Formula, Symmetry, System, Method, Remark, Result, lab value
demicheleite-(Cl) (BiSCl), Pnma, "neutral sulfur vacancy defect (VS), 24-atom supercell, referenced to the pure elements", DFT (LDA), doubtful: it includes the strain energy of another functional's geometry, formation enthalpy 1.7 eV, -
Nb1 O3 Sr1, R-3m, -, DFT-PBEsol, -, volume 13 Å³/atom, Nb1 O3 Sr1 (Pnma): volume 13.07 Å³/atom (diffraction)